Simulation summary

| Formula | Symmetry | System | Method | Remark | Result | expt. |
|---|---|---|---|---|---|---|
| hexagonal diamond silicon | - | - | MACE-MPA-0 (machine-learned potential) | - | atomic volume 21 Å³/atom | Si (Fd-3m): volume 20.02 Å³/atom (diffraction) |
| Mn2Fe4CdGe | R-3m | - | DFT (PBEsol) | - | density of states N(E) averaged over approximately EF ± 0.2 eV 1.439 states/eV per atom; electron spin polarization in an energy window around EF -2.62 %; highest spin moment of any atom 1.946 μB | - |
| vacancy-ordered double perovskite cesium hexachlorotitanate | - | under an applied pressure of 6 GPa | DFT (PBEsol) | without LO-TO splitting | highest-frequency Γ mode without LO–TO splitting 350 cm-1 | - |
| wurtzite gallium nitride | - | - | SevenNet-0 (machine-learned potential) | - | lowest ω_opt(Γ) (< 0 if imaginary) 134.7 cm-1 | - |